DFT results

| Formula | Space group | Method | Bulk modulus K [GPa] | experiment |
|---|---|---|---|---|
| lead metaantimonate | P-31m | DFT-r2SCAN | 106 | - |
| La$_4$Ga$_2$Sn$_5$ | C2/m | DFT-r2SCAN | 48 | - |
| Ba$_{11}$Mg$_8$Bi$_{14}$ | C2/m | DFT-r2SCAN | 31 | - |
| Tl$_2$PbO$_4$ | Fd-3m | DFT-r2SCAN | 112 | - |
| Sc$_4$Ru$_3$Ga | R-3m | r²SCAN+rVV10 | 139 | - |
| SrIr$_6$B$_4$ | P6/mmm | DFT-r2SCAN | 231 | - |
| SrIr$_2$O$_6$ | P-31m | DFT-r2SCAN | 105 | - |
| BaCu2SnSe4 | Ama2 | DFT-r2SCAN | 41 | - |
| K$_2$Ta$_{15}$O$_{32}$ | P-1 | DFT-r2SCAN | 126 | - |
| ordered In$_{0.5}$Al$_{0.5}$P | P-4m2 | DFT-r2SCAN | 79 | - |
| Tc$_2$Al | I4/mmm | DFT-PBEsol | 245 | - |
| γ-trititanium pentaoxide | C2/c | r²SCAN+U | 191 | - |
| dehydroxylated pyrophyllite (Al$_2$Si$_4$O$_{11}$) | P-1 | r²SCAN+rVV10 | 57 | - |
| Ca$_3$Be$_2$Ge$_4$ | C2/m | DFT-r2SCAN | 64 | - |
| NiPtGe$_2$ | P2$_1$/m | DFT-r2SCAN | 155 | - |
| Ga4GeTe3 | Pm-3m | r²SCAN+rVV10 | 59 | - |
| Be$_2$(BO$_3$)F | R-3c | DFT-r2SCAN | 132 | - |
| Ca$_5$(BO$_3$)$_3$F | Cm | r²SCAN+rVV10 | 99 | - |
| RbGd$_2$CuSe$_4$ | Cmcm | DFT-r2SCAN | 48 | - |
| BaLa$_4$Cu$_4$FeO$_{13}$ | P4/m | DFT-r2SCAN | 146 | - |
| lead metagermanate | R-3 | r²SCAN+rVV10 | 48 | PbGeO3 (Pm-3m): bulk modulus = 196 GPa (powder, Birch-Murnaghan fit to diamond-anvil-cell P-V data) |
| TaVC | P2/m | r²SCAN+rVV10 | 254 | - |
| Ti$_3$Pd$_2$ | I4/mmm | DFT-r2SCAN | 151 | - |
| Ba$_3$In$_2$P$_4$ | C2/c | r²SCAN+rVV10 | 46 | - |
| Nb5Al2C3 | R-3m | r²SCAN+rVV10 | 204 | - |
| Ag2CdSnTe4 | I-4 | r²SCAN+rVV10 | 44 | - |
| Mg2TiO4 | P4122 | r²SCAN+U | 160 | Mg2TiO4 (cubic inverse spinel, Fd-3m): bulk modulus = 148 GPa (powder, 300 K, high-pressure XRD) |
| MgFeGaO4 | Imma | DFT-r2SCAN | 179 | - |
| filled beta-Mn-type Mo$_3$Ni$_2$N | - | DFT-r2SCAN | 295 | bulk modulus = 330 GPa (powder, X-ray diffraction in a diamond anvil cell) |
| AgCuAl$_2$Te$_2$Se$_2$ | C2 | r²SCAN+rVV10 | 60 | - |
| Li3CrV4O8 | C2/m | r²SCAN+U | 145 | - |
| dihafnium selenide | Pnnm | r²SCAN+rVV10 | 137 | - |